First-principles data

r2SCAN meta-GGA gives Ru2ZnGa4Ge (P4_2/m) (temperature: 300) a κL,c(300 K) from DFT (r2SCAN) + phonon BTE of 3.92 W/(m K).
r²SCAN+rVV10 gives PtGeS (P213) a density ρ of 9.79 g/cm^3, an energy above the convex hull of competing phases of 18 meV atom⁻¹ and a cohesive energy (E_coh) of 5.09 eV atom⁻¹.
G0W0 from r²SCAN predicts that Al4CON2 (I-42m) has a calculated Eg^dir (G0W0+SOC) of 4.26 eV and a lowest direct bandgap relative to the fundamental bandgap (one-shot GW with spin-orbit interaction) of 0.56 eV.
r2SCAN meta-GGA predicts that HfZr3N4 (Pm-3m) has a logarithmic average phonon frequency ω_log in r2SCAN of 27.9 meV, a London magnetic penetration depth of the defect-free crystal of 30 nm, a ξ0 (clean limit, r2SCAN) of 58 nm, a Fermi-surface variation of the superconducting energy gap Δ calculated with r2SCAN of 46 % and a r2SCAN-calculated λ × mean-squared phonon energy of 1207 meV².
r²SCAN+U predicts that nickel(II) chlorate (P2_1/c) has a bulk modulus B0 of 27 GPa.
r2SCAN meta-GGA gives the (041) surface of Y3InC2 (Cmcm) a surface energy of 1.22 J/m^2.
r²SCAN+U predicts that Ti3Ta2V4WO20 (Cmmm) has a magnetic moment per atom of 0.00 μ_B/atom.
r²SCAN+DMFT at 600 K with a fixed double counting, paramagnetic, with an assumed rate for phonons predicts that Mg2MnAu3Sb3 (Imm2) (double counting: fixed, bands: r2scan, kelvin: 600) (remark: sensitive to the assumed scattering) has a DMFT Seebeck coefficient at 600 K of 75 μV K⁻¹.
Experiment gives Sb2Te3 (R-3m) a formation enthalpy of -0.1224 eV/atom (powder, 298 K, EMF with glycerol electrolyte). r²SCAN+rVV10 gives diantimony tritelluride (Pnma) (no spin) a formation energy per atom of -0.11 eV atom⁻¹.
HSE06 hybrid DFT gives Sr5Bi2O2 (P4/mmm) a calculated lowest direct bandgap of 1.19 eV.
r2SCAN meta-GGA gives WSi2N4 (P6_3/mmc) a volume of 10.5 Å³ per atom.
r²SCAN+D4 predicts that WO2(SeO3) (P2_1/c) has a frequency of the lowest-lying optical mode of 41 cm⁻¹, an ω_max(Γ) with LO–TO splitting of 1049 cm⁻¹, a total width of the hyperbolic bands of 617 cm⁻¹ and a lowest polar phonon frequency of 76 cm⁻¹.
r2SCAN meta-GGA gives the ReRuB(100) surface (Cmmm) (remark: perhaps lowered by a distortion) a surface energy of 1.35 J/m^2.
r²SCAN+rVV10, without spin-orbit coupling, over all directions predicts that LiAgGaAlO4 (Pc) has an effective mass of electrons of 0.40 m₀.
r²SCAN+U predicts that Ac2Cu2O5 (Pbam) has a volume of 13.5 Å³ per atom.
As measured, CrNbO4 (alloy, P42/mnm) has a shear modulus of 100 GPa and a Young's modulus of 253 GPa. r2SCAN meta-GGA predicts that chromium orthoniobate (P2/c) has a shear modulus of elasticity of 55 GPa and a Young's modulus of 148 GPa.
HSE06 hybrid DFT gives NbSiO4 (I4_1/amd) a formation energy per atom of -2.69 eV atom⁻¹.
r²SCAN+rVV10 gives the (112) surface of LaSnS (P4/nmm) a surface energy of 0.92 J/m^2.
HSE06 hybrid DFT predicts that ZnSi7P2 (P-4m2) (carriers: electrons) (remark: or more) has a maximum eigenvalue of the electron effective mass tensor at the HSE06 level of 50 m₀.
r2SCAN meta-GGA predicts that Pd5CuCd3 (I4mm) has a calculated bandgap energy of 0.00 eV.
Measurements on BAs (F-43m) find a volume of 13.63 Å³/atom (diffraction). r2SCAN meta-GGA predicts that w-boron monoarsenide has a volume of 13.7 Å³ per atom.
HSE06, on the structure from r²SCANh predicts that Ba3Nb5O14N (Pc) has an optical dielectric constant ε∞ calculated with HSE06 of 4.78.
Boltzmann equation in PET-MAD, on a structure that the potential relaxed and DFT didn't gives KBaZnGaO4 (Pca2_1) (temperature: 300) an average fractional linewidth Γ/ω at room temperature from the phonon BTE with an ML potential of 13.18 %.
As measured, As2O3 (monoclinic, P21/c) has a band gap of 4.0 eV. DD-RSH-CAM with spin-orbit coupling predicts that As2O3 (P21) has a calculated bandgap energy of 5.91 eV.
r2SCAN meta-GGA gives La3Ag3Sc4Ge6O24 (I4_122) a magnetic moment per atom of 0.00 μ_B/atom.
AMSET without the carriers' screening of phonons (r²SCAN's bands fitted to HSE06's, with spin-orbit coupling) gives CaSn4Te5 (Imm2) (temperature: 600, bands: hse06, carriers: holes, doping: 19) a Fröhlich scattering fraction for holes in the impurity-free crystal at 600 K of 90 %, a polar optical phonon scattering rate of holes in the pure crystal at 600 K of 49.6 per ps and a p-type Seebeck coefficient S (10¹⁹ cm⁻³, 600 K, AMSET) of 238 μV K⁻¹.
r2SCAN meta-GGA gives the AgCuP2S2(20-21) surface (P3_1) (remark: perhaps lowered by a distortion) a surface energy of 0.51 J/m^2.
r2SCAN meta-GGA gives the (10-11) surface of Ta4WGa3C (P6322) a surface energy of 2.55 J/m^2.
Meep, on r²SCAN with the gap of HSE06 predicts that SrHoNiH5 (P213) has an extinction ratio of the wire grid at 193 nm of 39.1 dB and a pass-axis transmittance of the wire grid at 193 nm of 29 %.
r2SCAN meta-GGA predicts that Zr6O5 (Imm2) has a calculated bandgap energy of 0.20 eV.
Boltzmann equation in PET-OMat, on a structure that the potential relaxed and DFT didn't predicts that Rb6MnInO6 (P2_1) (temperature: 300) (remark: without scattering by spins) has a MLIP-BTE κl ∥ b at room temperature of 0.39 W/(m K) and a lattice thermal conductivity along [001] at room temperature obtained by solving the BTE with MLIP force constants of 0.47 W/(m K).
r2SCAN meta-GGA gives MnPtGe (F-43m) a density ρ of 10.23 g/cm^3, an energy above the convex hull of competing phases of 30 meV atom⁻¹, a cohesive energy (E_coh) of 4.74 eV atom⁻¹ and a density of states at the Fermi level of 0.52 per eV per atom.